compound, symmetry, system, theory, remark, result, experiment
VHfZrNbO8, I-4, -, r²SCAN+D3(BJ), -, heat of formation -3.3 eV per atom, -
ordered PtS₀.₅Se₁.₅, -, two-dimensional (2D) nanosheet, PBE+D3(BJ), -, unit cell dimension a 3.685 angstrom; lattice parameter b 6.379 angstrom; average nearest-neighbor distance 2.460 angstrom; thickness t measured between outermost atomic centres 7.590 angstrom, -
Sn₂CuPd₃, Immm, -, DFT-PBE, -, V/N 18 Å3/atom, -
YGa2, P6/mmm, -, DFT (r2SCAN), -, DOS near E_F (about ±0.2 eV) 0.354 states/eV per atom; average band velocity magnitude at E_F 6.870 10⁵ m/s, -
B2 CoTi, Pm-3m, -, WC+SOC, -, DOS near E_F (about ±0.2 eV) 1.056 states/eV per atom; average band velocity magnitude at E_F 3.183 10⁵ m/s; largest atomic spin magnetic moment 0.813 μB, -
GePb₅C₅Sn, Cm, +3% isotropic strain within the (001) plane, PBE+D3, -, E(ε) − E(0) 18.65 meV/atom; average in-plane stress (tensile positive) 4.412 GPa, -
Mo, Im-3m, -, DFT-PBEsol, -, DOS near E_F (about ±0.4 eV) 0.656 states/eV per atom, -
WCrO6, P4mm, -, DFT-PBE, doubtful, c 4.342 angstrom, -
Sn₂CdSSe₂, P3m1, same cell size and shape as PbSn₂SSe₂, DFT-PBEsol, doubtful: the gap is so narrow that the bands may be inverted, hole effective mass m_h* harmonically averaged over directions 0.283 m_0, -
ErS₂, P4/nmm, -, DFT (r2SCAN), doubtful, DOS near E_F (about ±0.2 eV) 0.490 states/eV per atom; spin polarization near E_F -76.07 %, -
ordered CdS₀.₂Se₀.₄Te₀.₄, Imm2, -, TPSS, doubtful, DOS near E_F (about ±0.2 eV) 0.157 states/eV per atom, -
α-AgSbS₂, C2/c, -, DFT-PBE, -, electron band mass 0.60 m_0, -
MoO₂Br₂, -, "two-dimensional (2D) nanosheet, biaxial strain ε_∥ = +1%", HSE06@PBE, -, calculated E_g (direct) 2.891 eV, -
VTaO₅, Cm, +1.5% strain applied along the [100] axis, DFT-PBEsol, -, maximum distance from Ta to its first-shell neighbors 2.144 angstrom; mean lateral strain ε_lat -0.549 %, -
BaHg2As2, I4/mmm, -, DFT-PBEsol, -, V/N 25 Å3/atom, -
MoTaTe₄, -, two-dimensional (2D) nanosheet, DFT-PBEsol, -, electron work function 5.0 eV, -
MnFeCoNi, P2/m, -, MEAM (force field), -, V/N 11 Å3/atom, -
In7Bi, P-6m2, -, TPSS, -, DOS near E_F (about ±0.2 eV) 0.525 states/eV per atom, -
L10 VIr, P4/mmm, -, DFT-PBEsol, -, V/N 13 Å3/atom, volume = 13.79 Å³/atom (diffraction)
ZnGeN₂, R3m, -, SevenNet-0 (machine-learned potential), without LO-TO splitting, maximum zone-center phonon frequency (no LO-TO splitting) 741 cm^-1, "ZnGeN2 (Pna21): highest zone-centre phonon = 785.9 cm⁻¹ (single crystal, polarized micro-Raman)"
MoCrO₆, -, "two-dimensional (2D) nanosheet, biaxial strain ε_∥ = -0.5%", DFT (r2SCAN), -, average nearest-neighbor distance 1.701 angstrom; thickness t measured between outermost atomic centres 6.097 angstrom; smallest first-neighbour distance of chromium 1.578 angstrom; maximum distance from Cr to its first-shell neighbors 1.601 angstrom, -
TaScO₄, Cmmm, -, LAK, -, V/N 12 Å3/atom, -
monoclinic NaOH, P21/m, -2% uniaxial strain along [100], HSE06@PBE, -, calculated electronic band gap 4.6 eV, -
TiHf₂Se₆, -, two-dimensional (2D) nanosheet, DFT (LDA), doubtful, DOS near E_F (about ±0.2 eV) 0.138 states/eV per atom, -